Calculated properties

formula, symmetry, system, functional, remark, result, measured
InAlSb2, R3m, +0.75% biaxial strain in the (0001) plane, LDA, -, strain-induced change in total energy 1.185 meV atom⁻¹; mean in-plane normal stress in the tension-positive convention 0.788 GPa, -
LaNiAl, P4/nmm, -, optB88-vdW, -, D(E) averaged from about 0.2 eV below to about 0.2 eV above EF 0.705 states/eV per atom, -
Mg2CdZn2S5, I-4m2, +1.5% biaxial strain in the (001) plane, HSE06, -, calculated smallest valence-to-conduction band gap at the same k-point 3.338 eV, -
Ba2SiSe5, Cm, -, PBEsol, -, directionally averaged hole effective mass (harmonic mean) 0.716 m₀; Voigt–Reuss–Hill shear modulus 9.85 GPa; isotropic Young's modulus in the Voigt–Reuss–Hill (VRH) scheme 26.70 GPa; ν_VRH 0.354; polycrystalline longitudinal elastic wave velocity vl 2.988 km s⁻¹, -
stannite-type Cu2ZnSnSe4, -, -2% biaxial strain in the (110) plane, r²SCAN+D3(BJ), -, volume per atom 22.2 Å^3/atom, unstrained Cu2ZnSnSe4 (I-42m): volume = 22.93 Å³/atom (diffraction)
BaMgPH, P6_3mc, -1% biaxial strain in the (0001) plane, PBEsol, without LO-TO splitting, ω_max(Γ) 1150 cm^-1, -
WAl4, I4/m, -, r²SCAN, -, volume per atom 15.1 Å^3/atom, -
MnCo2Al3, Cmmm, -, HISS, not the ground state, net magnetic moment μ 0.00 μ_B/atom, -
WZrTi2N4, Pmm2, -, r²SCAN, -, density ρ 8.656 g/cm3; mean NN distance 2.149 angstrom; length of lattice vector a 2.962 angstrom; b-axis length 5.368 angstrom; unit-cell parameter c 5.149 angstrom; W-site bond length averaged over the 6 nearest neighbours 2.163 angstrom, -
YCuMnGe2, I-4m2, -, N12, -, volume per atom 16.3 Å^3/atom, -
Ba2Sr2AsSbI2, P2/m, -, r²SCAN, -, lowest ω_opt(Γ) (< 0 if imaginary) 23.62 cm^-1, -
K2Na2SeTe, P4mm, -, PBEsol, -, C33 33.29 GPa; C44 10.37 GPa; ν_VRH 0.265; polycrystalline longitudinal elastic wave velocity vl 3.420 km s⁻¹; polycrystalline shear wave velocity 1.934 km s⁻¹; ΘD (elastic) 203.4 K, -